Simulation summary

A neutral Al-on-Ga antisite in MgGaAlO4 [Imma] (28-atom cell) was studied in SCAN, where its theoretical largest energy gap near the Fermi level equals 4.833 eV and its theoretical highest occupied to lowest unoccupied eigenvalue gap equals 4.833 eV.
Experimentally, undoped Sb2Se3 (Pnma) has a band gap of 1.2 eV (300 K). I incorporated on the Se sublattice (3-fold site) in antimonselite (Sb2Se3) (substituted fraction x = 1/24) was studied in DFT (r2SCAN), where its theoretical largest energy gap near the Fermi level equals 0.806 eV and its theoretical highest occupied to lowest unoccupied eigenvalue gap equals 0.000 eV.
When Mg0.5Zn0.5O (alloy, P63mc) is measured, the band gap is 4.5 eV (film). Within HSE06@PBE, a neutral vacant O site (next to 2 Mg and 4 Zn) in ordered Mg0.5Zn0.5O [P4/mmm] (32-atom supercell at +3% (001) epitaxial strain) is found to have a theoretical largest energy gap near the Fermi level of 2.528 eV and a theoretical highest occupied to lowest unoccupied eigenvalue gap of 2.528 eV.
A neutral N vacancy (next to 1 B) in AlBN2 [P3m1] (36-atom cell) was studied in HSEsol, where its theoretical largest energy gap near the Fermi level equals 2.834 eV, its theoretical highest occupied to lowest unoccupied eigenvalue gap equals 1.525 eV, its net spin magnetisation per cell equals 1 Bohr magnetons and its highest spin magnetic moment among all atomic sites equals 0.269 Bohr magnetons.